Calculated properties

* K<sub>4</sub>HgP<sub>2</sub> (space group R-3m): PET-MAD-S 1.6 (machine-learned potential) formation energy -0.50 eV per atom
* 4Hb-TaSe2 (space group P63/mmc): MACE-MPA-0 (machine-learned potential) (remark: doubtful: it includes the strain energy of another functional's geometry) formation energy -0.79 eV per atom
* LiPt (space group P-6m2): LDA formation energy -0.61 eV per atom
* WTi<sub>5</sub>C<sub>6</sub> (space group C2/m): LDA formation energy -0.84 eV per atom
* C54 titanium disilicide (space group Fddd): LDA (remark: doubtful: it includes the strain energy of another functional's geometry) formation energy -0.65 eV per atom [experiment: formation enthalpy -160 kJ/mol (mass spectrometry)]
* WMo2ReS8 (space group Pm), sheet, 1 layer: PBE+D3(BJ) formation energy -0.74 eV per atom
* ordered Zr<sub>0.5</sub>Ti<sub>0.5</sub>Si (space group Pmn2<sub>1</sub>): rev-vdW-DF2 (remark: doubtful: it includes the strain energy of another functional's geometry) formation energy -0.84 eV per atom
* Nb<sub>2</sub>AlN<sub>3</sub> (space group C2/m): PBEsol formation energy -1.19 eV per atom
* 1T-PtSe2 (space group P-3m1): LDA formation energy -0.42 eV per atom
* Ta<sub>2</sub>PdS<sub>6</sub> (space group C2/m): WC (remark: doubtful: it includes the strain energy of another functional's geometry) formation energy -0.95 eV per atom
* TiSiO4 (space group I41md): PBE formation energy -2.74 eV per atom
* InGa<sub>3</sub>TeSe<sub>3</sub> (space group P3m1): r²SCAN+D3(BJ) formation energy -0.56 eV per atom
* VMo<sub>3</sub>Te<sub>8</sub> (space group Pm): PET-MAD-S 1.6 (machine-learned potential) (remark: doubtful: it includes the strain energy of another functional's geometry) formation energy -0.31 eV per atom
* orthorhombic magnesium silicon nitride: optB88-vdW (remark: doubtful: it includes the strain energy of another functional's geometry) formation energy -1.49 eV per atom
* ZrSeTe (space group P3m1): SevenNet-0 (machine-learned potential) (remark: doubtful: it includes the strain energy of another functional's geometry) formation energy -1.10 eV per atom
* ordered Sc<sub>0.5</sub>Al<sub>0.5</sub>N (space group R-3m): WC (remark: doubtful: it includes the strain energy of another functional's geometry) formation energy -1.89 eV per atom
* H<sub>5</sub>AsP<sub>2</sub>O<sub>10</sub> (space group P-1): MACE-MPA-0+D3(BJ) (machine-learned potential) formation energy -1.69 eV per atom
* ordered In<sub>0.4</sub>Al<sub>0.6</sub>Sb (space group Imm2): rev-vdW-DF2 formation energy -0.15 eV per atom
* ordered Sc<sub>0.6</sub>In<sub>0.4</sub>N (space group Immm): PBEsol formation energy -1.17 eV per atom
* ordered Hf<sub>0.5</sub>Zr<sub>0.5</sub>N (space group P-6m2): PBEsol formation energy -1.93 eV per atom
* Ga<sub>5</sub>AlP<sub>5</sub>As (space group Pm): LAK (remark: doubtful: it includes the strain energy of another functional's geometry) formation energy -0.56 eV per atom
* CaCdSn<sub>2</sub>O<sub>6</sub> (space group R3): r²SCAN+D3(BJ) (remark: doubtful: it includes the strain energy of another functional's geometry) formation energy -2.10 eV per atom
* Hf<sub>4</sub>PtCd (space group C2/m): r2SCAN (remark: doubtful: it includes the strain energy of another functional's geometry) formation energy -0.42 eV per atom
* BiSbTe<sub>3</sub> (space group R3m): r2SCAN (remark: doubtful: it includes the strain energy of another functional's geometry) formation energy -0.18 eV per atom
* gamma''-Ni3Nb (space group I4/mmm): PBE formation energy -0.30 eV per atom [experiment: Ni3Nb (δ): formation enthalpy -130 kJ/mol]
* Mg<sub>2</sub>CdCl<sub>6</sub> (space group P-31m): PBEsol+D3(BJ) formation energy -1.73 eV per atom
* In<sub>2</sub>GaB<sub>2</sub>AlAs<sub>6</sub> (space group Cm): LDA formation energy -0.05 eV per atom
* CdMg<sub>3</sub>ZnTe<sub>5</sub> (space group Pm): PET-OMat-S (machine-learned potential) formation energy -0.71 eV per atom
* TiNiGa (space group P-62m): PW91 (remark: doubtful: it includes the strain energy of another functional's geometry) formation energy -0.53 eV per atom
* CoIr<sub>2</sub>Al<sub>3</sub> (space group P-3m1): MACE-MPA-0 (machine-learned potential) formation energy -0.83 eV per atom
* HfZrGeSi<sub>3</sub>N<sub>8</sub> (space group Pm): PET-MAD-S 1.6 (machine-learned potential) formation energy -1.05 eV per atom
* Ba4Hf2Zr2S11O (space group I4/mmm): LDA (remark: doubtful: it includes the strain energy of another functional's geometry) formation energy -2.20 eV per atom